Calculated properties

* ReBe3ZnN5 (Cc): r2SCAN+rVV10 average volume per atom 9.4 Å^3/atom
* Ti3O (R-3m): PBEsol total magnetic moment per atom 0.00 Bohr magnetons per atom
* FeNdBa2O5 (P21/c), temperature: 1600: PET-OMat, by classical dynamics at 300 K coefficient of linear thermal expansion (CLTE) at room temperature from MD simulations using a universal machine-learning potential 15.7 ppm/°C
* WSb2O6 (Pc): r2SCAN+D4 average volume per atom 14.0 Å^3/atom [expt.: WSb2O6 (P-1): volume 14.04 Å³/atom (295 K, diffraction)]
* Ga3Pd7 (C2/m): r2SCAN ΔHf -0.59 eV per atom
* W3Sr2K2O12 (P1): r2SCAN calculated Eg (direct) 4.94 eV
* ordered Cs0.5Rb0.5Te (Pmc21): r2SCAN+rVV10 total magnetic moment per atom 0.00 Bohr magnetons per atom
* AgNO3 (Pnma): PBEsol calculated Eg (direct) 1.96 eV
* Ta3Na2Se9 (Pm), ISPIN = 1: r2SCAN theoretical density 5.73 g cm⁻³, cohesive energy (E_coh) 4.36 eV per atom, total DOS at the Fermi energy 0.239 per eV per atom
* TiVF6 (Fm-3m): PBE0 calculated VBM–CBM gap 2.54 eV
* Ta3GeC (Pnma): r2SCAN ΔHf -0.37 eV per atom
* BeLi4N2 (R-3m): r2SCAN theoretical density 1.66 g cm⁻³, decomposition energy (negative if stable) -14 meV atom⁻¹, cohesive energy (E_coh) 3.51 eV per atom
* ordered TlAgI0.5Cl1.5 (Fmm2): r2SCAN+rVV10 ΔHf -0.82 eV per atom
* zircon VScO4: r2SCAN+U theoretical density 3.77 g cm⁻³, decomposition energy (negative if stable) -54 meV atom⁻¹ [expt.: density 3600 kg/m³]
* Ti3Si (Pm-3n): PBE total magnetic moment per atom 0.00 Bohr magnetons per atom
* Co2AsO4F (I41/amd): r2SCAN average volume per atom 12.2 Å^3/atom